Computed values

At the PET-OMAD-S (machine-learned potential) level, cubic intermetallic CuSnBi (No. 216) shows a mean atomic volume of 23.7 A^3/atom.

According to PET-MAD-S 1.6 (machine-learned potential), tetragonal ordered MgS0.5Se0.5 (No. 115) (+0.5% biaxial strain in the (100) plane) has a mean atomic volume of 24.6 A^3/atom.

At the PBEsol level, orthorhombic intermetallic MnFe3Al2 (No. 65) shows a mean atomic volume of 11.0 A^3/atom.

At the PBEsol+D3(BJ) level, orthorhombic ordered MgS0.5Se0.25Te0.25 (No. 38) shows a mean atomic volume of 25.6 A^3/atom.

According to r2SCAN, TiFe2Co2Au (Imm2) (-1% biaxial strain in the (001) plane) (remark: doubtful) has a mean atomic volume of 12.9 A^3/atom.

According to PET-MAD-S 1.6 (machine-learned potential), hexagonal lanthanum cadmium aluminum germanide (La3CdAl3Ge2) (No. 189) has a mean atomic volume of 23.9 A^3/atom.

According to optB88-vdW, B20 PtAl (P213) has a mean atomic volume of 14.9 A^3/atom.

Experimentally, MgSiO3 (Pbca) has a volume of 10.39 Å³/atom (diffraction). At the PET-OMat-S+D3(BJ) (machine-learned potential) level, MgSiO3 post-perovskite (Cmcm) shows a mean atomic volume of 8.2 A^3/atom.

According to GAM, monoclinic ordered Sc0.5In0.5Zr2N3 (No. 12) has a mean atomic volume of 12.4 A^3/atom.

According to TM, monoclinic YAgGe2S4 (No. 10) has a mean atomic volume of 20.2 A^3/atom.

According to HSE06, triclinic InCdBiBr5Cl (No. 1) has a mean atomic volume of 36.7 A^3/atom.

According to GAM, triclinic ordered Ba2SnSe0.5S3.5 (No. 1) has a mean atomic volume of 32.4 A^3/atom.

According to HSEsol, trigonal barium iridium tin oxide (BaIrSnO6) (No. 149) (remark: not the ground state) has a mean atomic volume of 15.3 A^3/atom.

At the r²SCAN+D3(BJ) level, B3 BeS (-2% biaxial strain in the (111) plane) shows a mean atomic volume of 13.8 A^3/atom.

According to HSE06, hexagonal intermetallic ScCu2In3 (No. 191) has a mean atomic volume of 20.0 A^3/atom.

At the PBEsol level, MgZnO2 (P63mc) (at 6 GPa) shows a mean atomic volume of 11.4 A^3/atom.